Computed values

compound  symmetry  theory  remark  result  observed
perovskite MgGeO3  Pnma  MACE-MPA-0 (machine-learned potential)  -  cell volume per atom 10 Å³ per atom  MgGeO3 (C2/c): volume 10.88 Å³/atom (293 K, diffraction)
Pb4TeS3  Pm-3m  r2SCAN  doubtful: the cell and its end members may not have kept one structure  formation energy referenced to the Fm-3m phases of PbTe and PbS 75.17 meV per atom  -